Calculated properties

When the (100) Al2Ca4O11Si2 surface [C2] (terminated by half a layer of O over Ca, from the bulk band edges) is calculated with HSE06, the ionization potential is 7.80 eV.
Experimentally, GaN (P63mc) has an electron affinity of 4.1 eV (n-type). When the (11-20) surface of wurtzite GaN [P63mc] (ending in GaN over GaN, from the bulk band edges) is calculated with r2SCAN, the electron affinity is 3.68 eV.
We ran r2SCAN+rVV10 on Bi2O21S6 [P-1] and found that its volume is 13.0 Å³ per atom.
When the (101) Cu2O5S2Sc2Sr3 surface [I4/mmm] (terminated by S over Cu, from the bulk band edges) is calculated with HSE06, the electron affinity is 1.00 eV.
We ran r2SCAN on the (100) surface of TiSn2O6 [P42/mnm] (ending in 3 O over TiSn2) and found that its tensile surface stress averaged over directions is 1.1 N/m.
Experimentally, In2W3O12 (Pbcn) has a volume of 18.38 Å³/atom (diffraction). We ran r2SCAN on In2W3O12 [Pbcn] and found that its volume is 18.7 Å³ per atom.
We ran HSE06 on a P-for-Si substitution (PSi) in stannite Cu2HgSiTe4 [I-42m] and found that its emission width at 300 K (hole capture at charge 0) is 0.24 eV.
We ran r2SCAN with HSE06 band edges on interstitial Zr (Zr_i) in Ba2O16Zr7 [R-3] (remark: further charges may be stable) and found that its emission width at 300 K (hole capture at charge +3) is 0.65 eV.